Within SevenNet-l3i5 (machine-learned potential), Pd2AgSn2 intermetallic [P3m1] is found to have a formation energy of -0.37 eV per atom.
the titanium tantalum niobium carbide TiTa2NbC4 [R3m] was studied in r2SCAN meta-GGA, where its calculated band gap equals 0.00 eV.
Within GFN1-xTB (tight binding), the niobium rhenium sulfide Nb3ReS8 [R3m] is found to have a shear modulus (Hill average) of 28.48 GPa, a Young's modulus (Hill average) of 75.02 GPa, an elastic constant C11 of 132.6 GPa, an elastic constant C12 of 39.63 GPa, an elastic constant C13 of 27.15 GPa and an elastic constant C33 of 163.7 GPa.
Within WC, BiPd [Cmc21] (+1.5% uniaxial strain along [100]) is found to have a density of states within about 0.4 eV of the Fermi level of 0.474 states/eV per atom.
Within DFT (PBE), Fe9Pt2Co intermetallic [P4/mmm] is found to have a calculated band gap of 0.00 eV.
Gd2AuCd11 intermetallic [Pmc21] was studied in PBE+U, where its lattice constant a equals 6.052 Å, its lattice constant b equals 11.68 Å and its lattice constant c equals 9.271 Å.
Within DFT (PBE), AlInNSb [P3m1] (+1% uniaxial strain parallel to [0001]) (remark: without LO-TO splitting) is found to have a highest zone-center phonon of 639 cm⁻¹.
GeSi4C4Sn [P3m1] was studied in SevenNet-0 (machine-learned potential), where its bulk modulus equals 146 GPa.
CsGa7 intermetallic [R-3m] (+2% uniaxial strain parallel to [0001]) was studied in DFT-LDA, where its volume equals 22.2 Å³ per atom. In the lab, unstrained CsGa7 (R-3m) shows a volume of 22.97 Å³/atom (diffraction).
the zirconium iodide ZrI5 [Cmcm] was studied in PBE+D3(BJ), where its density equals 5.477 g/cm³, its mean distance to the nearest neighbour equals 3.017 Å, its lattice constant a equals 3.863 Å, its lattice constant b equals 13.60 Å, its lattice constant c equals 16.76 Å and its mean distance from the I site to its first shell of neighbours equals 3.375 Å.
Within DFT (PBEsol), CHf3N4Zr2 [R3m] is found to have a volume of 11.7 Å³ per atom.
the barium lanthanum niobium selenide Ba2LaNbSe6 [C2/m] was studied in DFT (PBE), where its electron effective mass equals 0.42 electron masses.
Si5GeSb8 [Pm] (+1% uniaxial strain along [100]) was studied in MACE-MPA-0 (machine-learned potential), where its energy relative to the unstrained cell equals 0.183 meV/atom and its uniaxial stress, positive in tension equals 0.182 GPa.
PtPdSi2 [P21/m] was studied in PET-OMat-S (machine-learned potential), where its shear modulus (Hill average) equals 64.71 GPa and its Young's modulus (Hill average) equals 170.7 GPa.
Within SevenNet-0 (machine-learned potential), L12 GeNi3 is found to have a lowest optical phonon at the zone centre (negative if imaginary) of 130.3 cm⁻¹.
A free-standing 2D crystal of indium telluride InTe was studied in DFT (PBEsol), where its ionization energy equals 5.49 eV.
Hg2AsBr [P3m1] (on the lattice of Cd2AsBr) was studied in DFT (PBEsol) (remark: without LO-TO splitting), where its highest zone-center phonon equals 193 cm⁻¹.
Within DFT-LDA, SiC [P3m1] is found to have a density of states within about 0.2 eV of the Fermi level of 0.162 states/eV per atom.
Within EAM (force field), MoCuAl10 [R-3] is found to have a bulk modulus of 77 GPa.
C2Nb4PS [P-6m2] (under biaxial strain of +2.4% in the (0001) plane, other dimensions fixed) was studied in SevenNet-l3i5 (machine-learned potential), where its energy relative to the unstrained cell equals 17.26 meV/atom and its mean in-plane stress, positive in tension equals 7.788 GPa.
Within PBE+D3(BJ), Mo3ReS4Se4 [P-6m2] is found to have a magnetic moment of 0.04 μB per atom.
Cd2SSe [R3m] (+1% biaxial strain in the (0001) plane) was studied in Stillinger-Weber (force field), where its energy relative to the unstrained cell equals 2.023 meV/atom and its mean in-plane stress, positive in tension equals 1.218 GPa.
ClNPb2 [P-4m2] was studied in DFT (PBEsol) (remark: without LO-TO splitting), where its highest zone-center phonon equals 387 cm⁻¹.
CsCdF2I [Pmmm] (on the lattice of CsPbF2I) was studied in HSE06@PBE, where its calculated smallest direct gap equals 2.765 eV.
A free-standing 2D crystal of zirconium sulfide ZrS2 (isotropic in-plane strain of +1.5%) was studied in DFT (PBEsol), where its calculated smallest direct gap equals 1.643 eV.
VPt3 intermetallic [Pm-3m] was studied in DFT (PBE), where its lattice constant a equals 3.917 Å, its density equals 17.58 g/cm³, its mean distance to the nearest neighbour equals 2.770 Å, its shortest distance from Pt to its first shell of neighbours equals 2.770 Å and its longest distance from Pt to its first shell of neighbours equals 2.770 Å. Measurements on it find a = 3.87 Å (diffraction).
the hafnium zirconium tantalum nitride HfZrTaN3 [P3m1] was studied in SevenNet-0 (machine-learned potential), where its lowest optical phonon at the zone centre (negative if imaginary) equals 58.02 cm⁻¹.
Within MACE-MPA-0 (machine-learned potential), the magnesium zinc selenide MgZn2Se3 [P3m1] is found to have a volume of 24.9 Å³ per atom.
CN2SeSr6 [P4/mmm] was studied in HSE06 hybrid DFT, where its calculated band gap equals 0.50 eV.
A free-standing 2D crystal of tin molybdenum sulfide SnMoS4 was studied in DFT (PBEsol), where its mean distance to the nearest neighbour equals 2.438 Å, its height between the outermost atoms equals 3.117 Å, its lattice constant a equals 3.277 Å, its lattice constant b equals 6.212 Å and its mean distance from the Sn site to its 6 nearest neighbours equals 2.634 Å.
Within DFT (PBEsol), a free-standing 2D crystal of As2Te3 is found to have a mean distance to the nearest neighbour of 2.598 Å, a height between the outermost atoms of 3.204 Å, a lattice constant a of 4.271 Å, a lattice constant b of 12.92 Å and a mean distance from the Te site to its 2 nearest neighbours of 2.660 Å.
FeCo2 intermetallic [R3m] (-3% isotropic strain within the (10-10) plane) was studied in vdW-DF2, where its magnetic moment equals 1.79 μB per atom.